D022 Ni3V (I4/mmm, #139); GGA-PBE; lattice parameter a: 3.531 angstrom; cell length c: 7.213 angstrom; vs measured: a = 3.54, c = 7.22 Å (diffraction)